Computed values

Compound	Space group	System	expt.	Functional	Remark	Result
rhombohedral B2PN	#160	-	-	AM05	-	lowest optical phonon at the zone centre (negative if imaginary) 289.7 cm⁻¹
tetragonal TaFePtPd	#119	-1% biaxial strain in the (001) plane	-	DFT (r2SCAN)	-	volume 14.7 Å³/atom
chalcopyrite cadmium tin arsenide	#122	+1.6% biaxial strain in the (110) plane	-	MACE-MPA-0+D3(BJ) (machine-learned potential)	-	lowest optical phonon at the zone centre (negative if imaginary) 27.06 cm⁻¹
rhombohedral InAl2	#166	-	-	HSE12s	-	elastic constant C33 68.39 GPa; elastic constant C44 6.89 GPa; Poisson's ratio (Hill average) 0.391; longitudinal speed of sound in a polycrystal 3.881 km/s; transverse speed of sound in a polycrystal 1.642 km/s; elastic Debye temperature 193.4 K
cubic IrPS	#198	-	-	PBE0-1/3	-	calculated band gap 4.16 eV
monoclinic Mg6Ti2NbPb3	#12	-	-	DFT (r2SCAN)	-	mean distance from Ti to its 12 nearest neighbours 3.071 Å; mean distance from Nb to its 12 nearest neighbours 3.072 Å
tetragonal disodium oxide	#136	-	Na2O (Fm-3m): volume = 14.25 Å³/atom (diffraction)	DFT (PBEsol)	-	volume 16.5 Å³/atom
hexagonal ZrZnIn	#194	-	-	DFT (r2SCAN)	-	density 7.757 g/cm³; mean distance to the nearest neighbour 2.819 Å; lattice constant a 4.768 Å; lattice constant c 5.903 Å; mean distance from the Zn site to its 11 nearest neighbours 2.991 Å
monoclinic Mg4PAsI2	#10	-	-	DFT (PBEsol)	-	density 3.981 g/cm³; mean distance to the nearest neighbour 2.746 Å; lattice constant a 6.966 Å; lattice constant b 4.024 Å; lattice constant c 7.184 Å; β of the conventional cell 108.8 °
tetragonal Ga2AlBAs4	#121	-	-	DFT (PBEsol)	-	transverse speed of sound in a polycrystal 3.263 km/s; elastic Debye temperature 396.4 K
B2 TiCo	#221	+6.75% shear strain between [001] and [110]	-	r²SCAN+SOC	-	magnetic moment 0.44 μB/atom
Mg2Zn2SSe3	P3m1	-	-	DFT (PBEsol)	-	calculated smallest direct gap 1.514 eV
tetragonal VFePt2	#123	-	-	r²SCAN+rVV10	doubtful	calculated band gap 0.00 eV
TaNbWMo	P4mm	-	-	hybrid DFT (HSE06)	-	elastic constant C13 178.3 GPa; elastic constant C33 391.8 GPa; elastic constant C44 44.57 GPa; Poisson's ratio (Hill average) 0.380; longitudinal speed of sound in a polycrystal 4.931 km/s; transverse speed of sound in a polycrystal 2.170 km/s
NbCoNiSi2	I-4m2	-	-	HSE12	doubtful; without LO-TO splitting	highest zone-center phonon 556 cm-1
triclinic GaPTe2Se2	#1	-	-	DFT (PBEsol)	-	bulk modulus 21 GPa
Nb3WO8	Pm-3m	+1.6% uniaxial strain along [111]	-	DFT (r2SCAN)	-	calculated band gap 0.00 eV
SeTe2	P1	+1% biaxial strain in the (001) plane	-	r²SCAN+D3(BJ)	without LO-TO splitting	highest zone-center phonon 177 cm-1
Zr3Sn2S5Se5	P3m1	-	-	B1WC	-	calculated smallest direct gap 1.789 eV
In4BN2Sb3	R3m	-	-	PET-OMat-S (machine-learned potential)	without LO-TO splitting	highest zone-center phonon 1080 cm-1
trigonal HfTaSe2Te2	#164	-	-	optB88-vdW	without LO-TO splitting	highest zone-center phonon 226 cm-1
orthorhombic Na2LiZr3Rh3Sn3	#44	-	-	DFT (r2SCAN)	-	formation energy -0.61 eV/atom
hexagonal silver(I) chloride	#194	-	AgCl (Fm-3m): volume = 21.33 Å³/atom (diffraction)	DFT (PBEsol)	-	volume 19.9 Å³/atom
monoclinic CdPb3Sn2Se4Te2	#5	-	-	PET-OMat-S (machine-learned potential)	-	volume 30.0 Å³/atom